According to DFT-PBEsol, orthorhombic Ru6Al5Sn (space group Cmmm) has a V/N of 13.7 A^3/atom.
According to MACE-MPA-0 (machine-learned potential), monoclinic CoPtNi4Al8 (space group P2/m) (remark: without LO-TO splitting) has a highest-frequency Γ mode without LO–TO splitting of 364 cm-1.
At the DFT (LDA) level, Ag3Cu2NiSn2 (space group R3m) (at 16 GPa) shows an electronic DOS in a window of about ±0.2 eV centered on the Fermi energy of 0.298 states/eV per atom.
At the BEEF-vdW level, NiAs-type baria (space group P63/mmc) shows a V/N of 21.3 A^3/atom.
According to DFT-HSE06, monoclinic Li3VO4 (trilithium vanadate) (space group P2/c) (under uniaxial strain of -2% in the [010] direction) has a calculated E_gap of 3.75 eV. Experiment gives unstrained Li3VO4 (Pmn21) an optical gap of 3.87 eV (single crystal, UV-visible transmission edge).
According to PET-MAD-S 1.6 (machine-learned potential), tetragonal BaHgAsF (space group P4/nmm) (remark: without LO-TO splitting) has a highest-frequency Γ mode without LO–TO splitting of 232 cm-1.
At the SevenNet-0 (machine-learned potential) level, Sn2SiGe2 (space group R3m) (-2.4% biaxial strain in the (0001) plane) shows a V/N of 27.2 A^3/atom.
According to DFT-r2SCAN, orthorhombic Mg3Pt3Al2 (space group Immm) has a calculated E_gap of 0.00 eV.
At the SevenNet-0 (machine-learned potential) level, orthorhombic Pd6NiAl2 (space group Fmmm) (remark: doubtful: it relaxed to a cell whose proportions differ from the given one's by over 8%) shows a formation energy from the elements of -0.57 eV per atom.
According to PBEsol+SOC, Li4MnVP3O12 (space group P1) has a net magnetic moment μ of 0.33 μB per atom.
According to DFT (LDA), hexagonal Co4PtCu (space group P-6) (remark: without LO-TO splitting) has a highest-frequency Γ mode without LO–TO splitting of 287 cm-1.
At the AM05 level, monoclinic HfNb2Si3Ge3 (space group C2) shows a calculated E_gap of 0.00 eV.
At the DFT (LDA) level, trigonal Ga7AlSe5S3 (space group P3m1) ((0001)-plane biaxial strain: +1.5%) shows a calculated E_gap of 0.77 eV.
According to DFT (LDA), tetragonal MnFeCo3Ni3 (space group P4mm) (+3.6% (001) biaxial strain, out-of-plane dimension fixed) has a net magnetic moment μ of 1.38 μB per atom.
At the DFT-r2SCAN level, orthorhombic W2RuPt (space group Pmmm) shows a formation energy from the elements of -0.11 eV per atom.
At the DFT (LDA) level, tetragonal ScPt2Cd (space group P4/mmm) shows a V/N of 16.4 A^3/atom.
At the DFT-PBEsol level, Mg4CdHgS6 (space group P2/m) (remark: without LO-TO splitting) shows a highest-frequency Γ mode without LO–TO splitting of 356 cm-1.
At the DFT-PBEsol level, monoclinic NiAgSn2 (space group P21/m) (under uniaxial strain of -1.5% in the [010] direction) shows a longest Sn–neighbour distance in the first coordination sphere of 3.401 Å and a ⟨ε⊥⟩ of 0.812 %.
At the DFT-HSE06 level, tetragonal MgAg2F8 (space group I422) (with the lattice vectors of MgCu2F8) (remark: doubtful: two programs disagree under PBEsol) shows a calculated E_gap of 3.16 eV.
According to r²SCAN+D3(BJ), 1T-MoS2 (space group P-3m1) has an electronic DOS in a window of about ±0.2 eV centered on the Fermi energy of 0.398 states/eV per atom and a Fermi-surface average of vF of 4.013 10⁵ m/s.
According to HSE12s+SOC, trigonal Mg3Pd4Al2 (space group P-3m1) (with the lattice vectors of Mg3Pd4Hg2) has a calculated E_gap of 0.00 eV.
At the DFT-HSE06 level, tetragonal PdCuSn4 (space group P4/mmm) (with the lattice vectors of PdAgSn4) shows an elastic stiffness constant C33 of 80.66 GPa, an elastic stiffness constant C44 of 14.79 GPa, a Hill-averaged Poisson ratio of 0.391, a longitudinal wave speed cL in a polycrystal of 3.063 km s⁻¹, a S-wave velocity of the polycrystalline material of 1.296 km s⁻¹ and a Debye characteristic temperature from elastic data of 151.1 K.
At the AM05 level, PbSnSe3 (space group P4/mbm) shows a V/N of 28.2 A^3/atom.
According to DFT-r2SCAN, monoclinic ordered LaSi0.25Ge0.75 (space group Cm) has a crystallographic density Dx of 6.209 g/cm3, a mean NN distance of 2.895 Å, a cell parameter a of 9.253 Å, a lattice parameter b of 8.183 Å, a unit cell dimension c of 6.118 Å and a lattice parameter β (conventional cell) of 112.2 deg.